DFT results

r2SCAN, harmonic predicts that langasite-type Ca<sub>3</sub>Al<sub>3</sub>NbSi<sub>2</sub>O<sub>14</sub> (element: Ca) has a minimum optical phonon frequency at q = 0 (r2SCAN, imaginary given as negative) of 72 1/cm, a softest cell-doubling zone-boundary phonon in r2SCAN (imaginary frequencies given as negative) of 63 1/cm, a largest imaginary phonon frequency (r2SCAN, given as negative, 0 if none) of 0 1/cm, a maximum phonon frequency (r2SCAN) of 1053 1/cm, an avg. phonon freq. (DFT, r2SCAN) of 443 1/cm and a r2SCAN first phonon gap ω<sub>top</sub>/ω<sub>bottom</sub> (no gap = 1) of 1.05.
harmonic phonons (r2SCAN, with PBEsol+U's Born charges) predicts that NiNbO<sub>4</sub> (space group I4<sub>1</sub>md, No. 109) has a minimum optical phonon frequency at q = 0 (r2SCAN, imaginary given as negative) of 90 1/cm, an ω<sub>max</sub>(Γ) (r2SCAN, no LO-TO splitting) of 811 1/cm, a softest cell-doubling zone-boundary phonon in r2SCAN (imaginary frequencies given as negative) of 43 1/cm, a largest imaginary phonon frequency (r2SCAN, given as negative, 0 if none) of 0 1/cm, a maximum phonon frequency (r2SCAN) of 811 1/cm and an avg. phonon freq. (DFT, r2SCAN) of 371 1/cm.
r2SCAN, harmonic gives BT4 (space group Pmmn, No. 59) a minimum optical phonon frequency at q = 0 (r2SCAN, imaginary given as negative) of 48 1/cm, an ω<sub>max</sub>(Γ) (r2SCAN, no LO-TO splitting) of 882 1/cm, a softest cell-doubling zone-boundary phonon in r2SCAN (imaginary frequencies given as negative) of 33 1/cm, a largest imaginary phonon frequency (r2SCAN, given as negative, 0 if none) of 0 1/cm, a maximum phonon frequency (r2SCAN) of 948 1/cm and an avg. phonon freq. (DFT, r2SCAN) of 368 1/cm. Experiment gives BaTi4O9 (Pmmn) a highest zone-centre phonon of 847 cm⁻¹ (polycrystal, 295 K, Raman).
r2SCAN, harmonic predicts that ZrCuSiAs (space group P4/nmm, No. 129) has a minimum optical phonon frequency at q = 0 (r2SCAN, imaginary given as negative) of 101 1/cm, an ω<sub>max</sub>(Γ) (r2SCAN, no LO-TO splitting) of 327 1/cm, a softest cell-doubling zone-boundary phonon in r2SCAN (imaginary frequencies given as negative) of 54 1/cm, a largest imaginary phonon frequency (r2SCAN, given as negative, 0 if none) of 0 1/cm, a maximum phonon frequency (r2SCAN) of 331 1/cm and an avg. phonon freq. (DFT, r2SCAN) of 197 1/cm.
r2SCAN, harmonic predicts that YAgSb<sub>2</sub> (space group P4/nmm, No. 129) has a minimum optical phonon frequency at q = 0 (r2SCAN, imaginary given as negative) of 55 1/cm, an ω<sub>max</sub>(Γ) (r2SCAN, no LO-TO splitting) of 156 1/cm, a softest cell-doubling zone-boundary phonon in r2SCAN (imaginary frequencies given as negative) of 30 1/cm, a largest imaginary phonon frequency (r2SCAN, given as negative, 0 if none) of 0 1/cm, a maximum phonon frequency (r2SCAN) of 161 1/cm and an avg. phonon freq. (DFT, r2SCAN) of 106 1/cm.
r2SCAN, harmonic gives Ti<sub>2</sub>ZnGe<sub>3</sub> (space group Amm2, No. 38) a minimum optical phonon frequency at q = 0 (r2SCAN, imaginary given as negative) of 89 1/cm, an ω<sub>max</sub>(Γ) (r2SCAN, no LO-TO splitting) of 310 1/cm, a softest cell-doubling zone-boundary phonon in r2SCAN (imaginary frequencies given as negative) of 59 1/cm, a largest imaginary phonon frequency (r2SCAN, given as negative, 0 if none) of 0 1/cm, a maximum phonon frequency (r2SCAN) of 315 1/cm and an avg. phonon freq. (DFT, r2SCAN) of 181 1/cm.
harmonic phonons (r2SCAN, with PBEsol+U's Born charges) gives NiHfF<sub>6</sub> (space group R-3, No. 148) a minimum optical phonon frequency at q = 0 (r2SCAN, imaginary given as negative) of 101 1/cm, an ω<sub>max</sub>(Γ) (r2SCAN, no LO-TO splitting) of 653 1/cm, a softest cell-doubling zone-boundary phonon in r2SCAN (imaginary frequencies given as negative) of 53 1/cm, a largest imaginary phonon frequency (r2SCAN, given as negative, 0 if none) of 0 1/cm, a maximum phonon frequency (r2SCAN) of 653 1/cm and an avg. phonon freq. (DFT, r2SCAN) of 276 1/cm.
r2SCAN, harmonic predicts that tritantalum pentanitride (space group Cmcm, No. 63) has a minimum optical phonon frequency at q = 0 (r2SCAN, imaginary given as negative) of 87 1/cm, an ω<sub>max</sub>(Γ) (r2SCAN, no LO-TO splitting) of 898 1/cm, a softest cell-doubling zone-boundary phonon in r2SCAN (imaginary frequencies given as negative) of 54 1/cm, a largest imaginary phonon frequency (r2SCAN, given as negative, 0 if none) of 0 1/cm, a maximum phonon frequency (r2SCAN) of 955 1/cm and an avg. phonon freq. (DFT, r2SCAN) of 401 1/cm. Measurements on Ta3N5 (orthorhombic Ta3N5, Cmcm) find a highest zone-centre phonon of 910 cm⁻¹ (film, 300 K, Raman spectroscopy).
r2SCAN, harmonic predicts that SrNiN (space group P4<sub>2</sub>/mmc, No. 131) has a minimum optical phonon frequency at q = 0 (r2SCAN, imaginary given as negative) of 102 1/cm, an ω<sub>max</sub>(Γ) (r2SCAN, no LO-TO splitting) of 758 1/cm, a softest cell-doubling zone-boundary phonon in r2SCAN (imaginary frequencies given as negative) of 49 1/cm, a largest imaginary phonon frequency (r2SCAN, given as negative, 0 if none) of 0 1/cm, a maximum phonon frequency (r2SCAN) of 789 1/cm and an avg. phonon freq. (DFT, r2SCAN) of 288 1/cm.
r2SCAN+rVV10, harmonic predicts that Al<sub>2</sub>GeS (space group I-42d, No. 122) (element: Al) has a minimum optical phonon frequency at q = 0 (r2SCAN, imaginary given as negative) of 102 1/cm, an ω<sub>max</sub>(Γ) (r2SCAN, no LO-TO splitting) of 402 1/cm, a softest cell-doubling zone-boundary phonon in r2SCAN (imaginary frequencies given as negative) of 75 1/cm, a largest imaginary phonon frequency (r2SCAN, given as negative, 0 if none) of 0 1/cm, a maximum phonon frequency (r2SCAN) of 430 1/cm and an avg. phonon freq. (DFT, r2SCAN) of 247 1/cm.
r2SCAN, harmonic gives Ta<sub>2</sub>Te<sub>2</sub>S (space group P2<sub>1</sub>/m, No. 11) a minimum optical phonon frequency at q = 0 (r2SCAN, imaginary given as negative) of 68 1/cm, an ω<sub>max</sub>(Γ) (r2SCAN, no LO-TO splitting) of 371 1/cm, a softest cell-doubling zone-boundary phonon in r2SCAN (imaginary frequencies given as negative) of 27 1/cm, a largest imaginary phonon frequency (r2SCAN, given as negative, 0 if none) of 0 1/cm, a maximum phonon frequency (r2SCAN) of 371 1/cm and an avg. phonon freq. (DFT, r2SCAN) of 161 1/cm.
harmonic phonons (r2SCAN+rVV10, with PBEsol's Born charges) predicts that BaGdCl5 (space group C2/c) has a minimum optical phonon frequency at q = 0 (r2SCAN, imaginary given as negative) of 29 1/cm, an ω<sub>max</sub>(Γ) (r2SCAN, no LO-TO splitting) of 267 1/cm, a softest cell-doubling zone-boundary phonon in r2SCAN (imaginary frequencies given as negative) of 16 1/cm, a largest imaginary phonon frequency (r2SCAN, given as negative, 0 if none) of 0 1/cm, a maximum phonon frequency (r2SCAN) of 286 1/cm and an avg. phonon freq. (DFT, r2SCAN) of 147 1/cm.
r2SCAN, harmonic predicts that LiBC (space group P63/mmc) has a minimum optical phonon frequency at q = 0 (r2SCAN, imaginary given as negative) of 178 1/cm, an ω<sub>max</sub>(Γ) (r2SCAN, no LO-TO splitting) of 1183 1/cm, a softest cell-doubling zone-boundary phonon in r2SCAN (imaginary frequencies given as negative) of 116 1/cm, a largest imaginary phonon frequency (r2SCAN, given as negative, 0 if none) of 0 1/cm, a maximum phonon frequency (r2SCAN) of 1277 1/cm and an avg. phonon freq. (DFT, r2SCAN) of 637 1/cm. As measured, LiBC (P63/mmc) has a highest zone-centre phonon of 1172 cm⁻¹ (powder, 295 K, micro-Raman).
r2SCAN, harmonic gives BaAu<sub>2</sub>Se<sub>2</sub> (space group I4<sub>1</sub>/amd, No. 141) a minimum optical phonon frequency at q = 0 (r2SCAN, imaginary given as negative) of 23 1/cm, an ω<sub>max</sub>(Γ) (r2SCAN, no LO-TO splitting) of 237 1/cm, a softest cell-doubling zone-boundary phonon in r2SCAN (imaginary frequencies given as negative) of -11 1/cm, a largest imaginary phonon frequency (r2SCAN, given as negative, 0 if none) of -11 1/cm and a maximum phonon frequency (r2SCAN) of 247 1/cm.
r2SCAN, harmonic gives trirutile magnesium ditantalate a minimum optical phonon frequency at q = 0 (r2SCAN, imaginary given as negative) of 25 1/cm, an ω<sub>max</sub>(Γ) (r2SCAN, no LO-TO splitting) of 891 1/cm, a softest cell-doubling zone-boundary phonon in r2SCAN (imaginary frequencies given as negative) of 21 1/cm, a largest imaginary phonon frequency (r2SCAN, given as negative, 0 if none) of 0 1/cm, a maximum phonon frequency (r2SCAN) of 891 1/cm and an avg. phonon freq. (DFT, r2SCAN) of 380 1/cm.
r2SCAN+rVV10, harmonic gives LaHBr<sub>2</sub> (space group P6<sub>3</sub>/mmc, No. 194) a minimum optical phonon frequency at q = 0 (r2SCAN, imaginary given as negative) of 19 1/cm, an ω<sub>max</sub>(Γ) (r2SCAN, no LO-TO splitting) of 1019 1/cm, a softest cell-doubling zone-boundary phonon in r2SCAN (imaginary frequencies given as negative) of 13 1/cm, a largest imaginary phonon frequency (r2SCAN, given as negative, 0 if none) of 0 1/cm, a maximum phonon frequency (r2SCAN) of 1124 1/cm and an avg. phonon freq. (DFT, r2SCAN) of 322 1/cm.
r2SCAN, harmonic gives AgAlTe2 (space group I-42d) a minimum optical phonon frequency at q = 0 (r2SCAN, imaginary given as negative) of 32 1/cm, an ω<sub>max</sub>(Γ) (r2SCAN, no LO-TO splitting) of 313 1/cm, a softest cell-doubling zone-boundary phonon in r2SCAN (imaginary frequencies given as negative) of 29 1/cm, a largest imaginary phonon frequency (r2SCAN, given as negative, 0 if none) of 0 1/cm, a maximum phonon frequency (r2SCAN) of 331 1/cm and an avg. phonon freq. (DFT, r2SCAN) of 142 1/cm.
r2SCAN, harmonic gives LiAg2In4 (space group P4/mmm) a minimum optical phonon frequency at q = 0 (r2SCAN, imaginary given as negative) of 33 1/cm, an ω<sub>max</sub>(Γ) (r2SCAN, no LO-TO splitting) of 268 1/cm, a softest cell-doubling zone-boundary phonon in r2SCAN (imaginary frequencies given as negative) of -10 1/cm, a largest imaginary phonon frequency (r2SCAN, given as negative, 0 if none) of -10 1/cm and a maximum phonon frequency (r2SCAN) of 278 1/cm.
r2SCAN, harmonic predicts that Mg<sub>4</sub>AgZn (space group I422, No. 97) has a minimum optical phonon frequency at q = 0 (r2SCAN, imaginary given as negative) of 104 1/cm, an ω<sub>max</sub>(Γ) (r2SCAN, no LO-TO splitting) of 247 1/cm, a softest cell-doubling zone-boundary phonon in r2SCAN (imaginary frequencies given as negative) of 32 1/cm, a largest imaginary phonon frequency (r2SCAN, given as negative, 0 if none) of 0 1/cm, a maximum phonon frequency (r2SCAN) of 248 1/cm and an avg. phonon freq. (DFT, r2SCAN) of 162 1/cm.
r2SCAN, harmonic predicts that SrAg<sub>6</sub>Sn<sub>2</sub> (space group P4/mmm, No. 123) has a minimum optical phonon frequency at q = 0 (r2SCAN, imaginary given as negative) of -15 1/cm, an ω<sub>max</sub>(Γ) (r2SCAN, no LO-TO splitting) of 171 1/cm, a softest cell-doubling zone-boundary phonon in r2SCAN (imaginary frequencies given as negative) of -21 1/cm, a largest imaginary phonon frequency (r2SCAN, given as negative, 0 if none) of -21 1/cm and a maximum phonon frequency (r2SCAN) of 194 1/cm.
r2SCAN, harmonic gives Mg<sub>2</sub>HgZnS<sub>4</sub> (space group I-42m, No. 121) (element: Zn) a minimum optical phonon frequency at q = 0 (r2SCAN, imaginary given as negative) of 50 1/cm, an ω<sub>max</sub>(Γ) (r2SCAN, no LO-TO splitting) of 349 1/cm, a softest cell-doubling zone-boundary phonon in r2SCAN (imaginary frequencies given as negative) of 36 1/cm, a largest imaginary phonon frequency (r2SCAN, given as negative, 0 if none) of 0 1/cm, a maximum phonon frequency (r2SCAN) of 399 1/cm and an avg. phonon freq. (DFT, r2SCAN) of 214 1/cm.
r2SCAN, harmonic predicts that barium zirconium borate (space group R-3c, No. 167) has a minimum optical phonon frequency at q = 0 (r2SCAN, imaginary given as negative) of 57 1/cm, an ω<sub>max</sub>(Γ) (r2SCAN, no LO-TO splitting) of 1253 1/cm, a softest cell-doubling zone-boundary phonon in r2SCAN (imaginary frequencies given as negative) of 30 1/cm, a largest imaginary phonon frequency (r2SCAN, given as negative, 0 if none) of 0 1/cm, a maximum phonon frequency (r2SCAN) of 1402 1/cm and an avg. phonon freq. (DFT, r2SCAN) of 497 1/cm.
r2SCAN, harmonic predicts that CaAs<sub>2</sub>O<sub>6</sub> (space group P-31m, No. 162) has a minimum optical phonon frequency at q = 0 (r2SCAN, imaginary given as negative) of 193 1/cm, an ω<sub>max</sub>(Γ) (r2SCAN, no LO-TO splitting) of 758 1/cm, a softest cell-doubling zone-boundary phonon in r2SCAN (imaginary frequencies given as negative) of 79 1/cm, a largest imaginary phonon frequency (r2SCAN, given as negative, 0 if none) of 0 1/cm, a maximum phonon frequency (r2SCAN) of 786 1/cm and an avg. phonon freq. (DFT, r2SCAN) of 436 1/cm.
r2SCAN, harmonic gives Fe<sub>3</sub>GaGe<sub>2</sub> (space group P6/mmm, No. 191) a minimum optical phonon frequency at q = 0 (r2SCAN, imaginary given as negative) of 115 1/cm, an ω<sub>max</sub>(Γ) (r2SCAN, no LO-TO splitting) of 315 1/cm, a softest cell-doubling zone-boundary phonon in r2SCAN (imaginary frequencies given as negative) of 88 1/cm, a largest imaginary phonon frequency (r2SCAN, given as negative, 0 if none) of 0 1/cm, a maximum phonon frequency (r2SCAN) of 319 1/cm and an avg. phonon freq. (DFT, r2SCAN) of 201 1/cm.